Formula  Space group  Method  Result  experiment
Na7S2Cl3  No. 156  r2SCAN+rVV10  max. k_t² 12.3 %; maximum longitudinal piezoelectric strain coefficient 19.6 pC/N; largest e33 over all crystal orientations 0.55 C/m2; maximum longitudinal piezoelectric voltage coefficient 256.2 mV m/N; dh 12.5 pC/N; largest shear piezoelectric strain constant 19.1 pC/N  -
RbSbO2  C2/c  an independent-particle absorption spectrum (r2SCAN, shifted to HSE06's gap)  Δn at 589 nm 0.179; n at 589 nm 1.93; computed optical absorption edge minus bandgap 0.24 eV  -
Rb3Cl2  No. 164  GGA-PBE  ρ_calc 2.28 g/cm^3; decomposition energy ΔEd (compound minus competing phases) 33 meV/atom; cohesive energy 2.59 eV atom⁻¹; N(EF) 0.19 per eV per atom  -
Ti2SnO5  No. 59  r²SCAN  electron effective mass for density of states calculations 3.18 m_0; m*e along the lightest axis 0.90 m_0; vertical energy gap from the conduction band edge to the next band up 0.70 eV; m*_DOS,h 2.32 m_0; lowest hole effective mass in any crystal direction 0.99 m_0; largest principal effective mass of holes 2.83 m_0  -
Rh2CoAl  No. 225  r²SCAN  formation energy from the elements -0.54 eV atom⁻¹  -
CdSiP2 chalcopyrite  -  r2SCAN+rVV10  pressure derivative of the average refractive index (dn/dP) -3.41 10⁻³ per GPa; max. stress optical coefficient (SOC) 39.09 per TPa; maximum acousto-optic figure of merit M2 for longitudinal waves 16.64 10⁻¹⁵ s³/kg; highest value of the Brillouin figure n⁷p²/(ρv) 159 10⁻⁹ m² s/kg  -
Ca5Si2N6  No. 12  r²SCAN  CBM effective mass 0.98 m_0  -
ZrW2O8  P-3m1  r²SCAN  average volume per atom 16.8 Å^3/atom  ZrW2O8 (P213): volume 17.44 Å³/atom (diffraction)